r2SCAN run on ordered Pd3Se0.5S0.5 [C2/m], periodic 2/2 multilayer finished: avg. distance from S to its 6 NNs = 2.371 angstrom, avg. distance from Se to its 6 NNs = 2.427 angstrom
vdW-DF-C09 run on LuOBr, sheet, two layers, turned 180°, Br over O finished: computed Eg = 3.58 eV
HSE06 run on WAs [Pnma] finished: N(E) within ~0.4 eV of EF = 0.344 states/eV per atom
PBEsol run on Mg4RhNiAuAg [P3m1], periodic 3/3 multilayer finished: formation energy per atom = -0.33 eV atom⁻¹
HSE06 run on ZrSnGe2O8 [Cmmm], 2 + 2 superlattice finished: crystal density = 6.164 g/cm^3, average nearest-neighbor distance = 1.924 angstrom, cell length a = 6.472 angstrom, unit-cell edge length b = 6.604 angstrom, lattice parameter c = 12.18 angstrom, avg. distance from Sn to its 6 NNs = 2.050 angstrom
r2SCAN+D3(BJ) run on CuTlSe2 [I-42d] (remark: doubtful: it includes the strain energy of another functional's geometry) finished: formation energy per atom = -0.28 eV atom⁻¹; vs experiment: formation enthalpy = -98 kJ/mol (at 298 K, by electromotive force measurements)
r2SCAN run on Mg2Pd3Au3 [P21/m], 2 + 2 superlattice finished: N(E) within ~0.4 eV of EF = 0.349 states/eV per atom
r2SCAN run on Na2SrCaSb2 [P-4m2], 3 + 3 superlattice (remark: doubtful) finished: CBM effective mass = 0.61 m0